compound  symmetry  case  experimental value  functional  remark  highest-frequency Γ mode without LO–TO splitting [1/cm]
silicon disulfide  No. 33  (001)-plane biaxial strain: +1.5%, cell clamped out of plane  unstrained SiS2 (bulk chain structure of edge-sharing tetrahedra, Ibam): highest zone-centre phonon = 630 cm⁻¹ (Raman)  PBEsol  without LO-TO splitting  558
MoGa$_2$Al  No. 139  -  -  PBEsol  without LO-TO splitting  321